DFT results

[GFN1-xTB (tight binding)] Be5STe4 in R3m, no. 160, +2% biaxial strain in the (10-10) plane (remark: without LO-TO splitting): highest zone-center phonon frequency = 643 cm-1
[GGA-PBEsol] Ca3PdAg2 in P4/mmm, no. 123 (remark: without LO-TO splitting): highest zone-center phonon frequency = 221 cm-1
[r²SCAN] InAl2GaAs2Sb2 in Pm, +1.5% biaxial strain in the (010) plane (remark: without LO-TO splitting): highest zone-center phonon frequency = 341 cm-1
[GGA-PBEsol] Y3Ag4InSe8 in C2/m, no. 12 (remark: without LO-TO splitting): highest zone-center phonon frequency = 264 cm-1
[PBEsol0] Ruddlesden-Popper Ba2SnO4 in I4/mmm, +3% shear strain between [001] and [100] (remark: without LO-TO splitting): highest zone-center phonon frequency = 639 cm-1
[PET-OMAD-S (machine-learned potential)] Hg4Zn2S3Se3 in P3m1, no. 156, -2.25% biaxial strain in the (0001) plane (remark: without LO-TO splitting): highest zone-center phonon frequency = 321 cm-1
[r²SCAN] BSi2P in I-42d, no. 122, at 12 GPa (remark: without LO-TO splitting): highest zone-center phonon frequency = 846 cm-1
[GFN1-xTB (tight binding)] Zr2Se in P6_3/mmc, no. 194, +1.5% biaxial strain in the (11-20) plane (remark: doubtful: it relaxed to a cell whose proportions differ from the given one's by over 8%; without LO-TO splitting): highest zone-center phonon frequency = 144 cm-1
[PET-MAD-S 1.6+D3(BJ) (machine-learned potential)] Ga7As6Bi in I-4m2, no. 119 (remark: without LO-TO splitting): highest zone-center phonon frequency = 277 cm-1
[r²SCAN] Sn3Pb3Si2 in P3m1, -0.5% biaxial strain in the (0001) plane (remark: without LO-TO splitting): highest zone-center phonon frequency = 408 cm-1
[r²SCAN] Au2HgSiS3Te in Cm, +2.25% biaxial strain in the (001) plane, other dimensions held (remark: without LO-TO splitting): highest zone-center phonon frequency = 497 cm-1
[GGA-PBEsol] super-Cmcm InSb, +2.4% uniaxial strain along [100] (remark: without LO-TO splitting): highest zone-center phonon frequency = 135 cm-1; vs observed: unstrained InSb (F-43m): highest zone-centre phonon = 184.8 cm⁻¹
[PET-OMAD-S (machine-learned potential)] chalcopyrite AgAlS2, +2.4% biaxial strain in the (001) plane (remark: without LO-TO splitting): highest zone-center phonon frequency = 425 cm-1
[HSE12+SOC] YRu2GeSi in I4mm, no. 107 (remark: without LO-TO splitting): highest zone-center phonon frequency = 407 cm-1
[rVV10] GaCl2I in C2/m, no. 12, at 4.5 GPa (remark: without LO-TO splitting): highest zone-center phonon frequency = 397 cm-1
[GGA-PBEsol] SiGe in Imm2, no. 44, -2.4% biaxial strain in the (001) plane (remark: without LO-TO splitting): highest zone-center phonon frequency = 480 cm-1; vs observed: Si0.5Ge0.5 (diamond-type random alloy, Fd-3m): highest zone-centre phonon = 490 cm⁻¹ (film, 300 K, Raman scattering)